First-principles data

r2SCAN meta-GGA gives monoclinic Mg2Zn3Se3Te2 (Cm) a volume of 26.5 Å³/atom.
r2SCAN meta-GGA gives tetragonal SrPtGa6 (P4/mmm) a volume of 19.4 Å³/atom.
DFT-LDA predicts that tetragonal Tl2SnH5F (I4mm) has a volume of 14.3 Å³/atom.
HSE06 hybrid DFT gives hexagonal BaPdSb (P63/mmc) a volume of 30.2 Å³/atom.
HISS gives tetragonal Hf4ZrN4 (I4/m) a volume of 12.8 Å³/atom.
HSE06 hybrid DFT gives tetragonal HfPt2 (I4/mmm) a volume of 17.2 Å³/atom.
GAM predicts that tetragonal Fe6ZnGe (P4/mmm) has a volume of 12.5 Å³/atom.
N12 predicts that trigonal PbGeSeO6 (P312) has a volume of 12.7 Å³/atom.
PET-OMAD-S (machine-learned potential) gives orthorhombic ScWO4 (Cmmm) a volume of 11.5 Å³/atom.
r2SCAN meta-GGA gives orthorhombic TaCoSi (Cmcm) a volume of 13.1 Å³/atom.
HSE06 hybrid DFT predicts that tetragonal Zr2Ti4TaMoGe4 (I4mm) has a volume of 16.7 Å³/atom.
DFT (PBEsol) gives orthorhombic GaAl2N3 (Amm2) a volume of 10.2 Å³/atom.
r2SCAN+rVV10 gives rhombohedral Nb4WSe10 (R3m) a volume of 21.8 Å³/atom.
r2SCAN meta-GGA gives tetragonal zircon BiVO4 ((100)-plane biaxial strain: +0.8%) a volume of 14.5 Å³/atom. In experiments on unstrained BiVO4 (I41/amd), the volume is 14.63 Å³/atom (diffraction).
r2SCAN meta-GGA gives Nb2MoNi (P4/mmm) a volume of 15.5 Å³/atom.
optB88-vdW gives tetragonal MoZrCN (P4mm) a volume of 11.6 Å³/atom.
PET-OMat-S+D3(BJ) (machine-learned potential) gives rhombohedral Ca4MgTe5 (R-3m) (3 GPa) a volume of 28.2 Å³/atom.
N12 predicts that orthorhombic BaPrAlO4 (Cmcm) has a volume of 13.2 Å³/atom.
r2SCAN+D3(BJ) predicts that monoclinic C6H5N3OS (P21) has a volume of 10.2 Å³/atom. Experimentally, it has a volume of 10.86 Å³/atom (diffraction).
HSE06 hybrid DFT gives monoclinic Ga5NPAs3 (Cm) (2 GPa) a volume of 19.2 Å³/atom.
HSEsol predicts that trigonal Zr6C (P-31m) has a volume of 20.7 Å³/atom.
DFT (PBEsol) gives rosiaite (PbSb2O6) a volume of 14.7 Å³/atom. Experiment gives PbSb2O6 (P-31m) a volume of 14.54 Å³/atom (diffraction).
DFT (PBEsol) gives orthorhombic Ga2AlB2N5 (Imm2) a volume of 8.8 Å³/atom.
r2SCAN meta-GGA gives monoclinic Fe2Co2Cu5Au3 (Cm) ((001)-plane biaxial strain: -1.5%) a volume of 13.1 Å³/atom.
HSE06+D3(BJ) predicts that trigonal TaW2S2Se4 (P3m1) (2 GPa) has a volume of 18.7 Å³/atom.
PET-OMat-S (machine-learned potential) gives cubic LaNi7O12 (Im-3) (3 GPa) a volume of 9.7 Å³/atom.
PET-OMat-S+D3(BJ) (machine-learned potential) gives triclinic AgLiIn2Te4 (P1) a volume of 32.6 Å³/atom.
DFT (PBEsol) predicts that tetragonal Mg2SnSiAs4 (I-4) ((100)-plane biaxial strain: +2%) has a volume of 25.9 Å³/atom.
DFT (PBEsol) gives trigonal YTaN2 (P3m1) (ordering with P3m1 symmetry, 25% of pairs unlike) a volume of 12.0 Å³/atom.
r2SCAN meta-GGA gives ullmannite-type IrBiSe (uniaxial strain ε = +0.8% along [111]) a volume of 21.4 Å³/atom.
DFT-LDA predicts that α-N (Pa-3) (0.5 GPa) has a volume of 14.7 Å³/atom.
SG4 gives orthorhombic Zr2MnCu (Immm) ((001)-plane biaxial strain: +1.5%) a volume of 16.4 Å³/atom.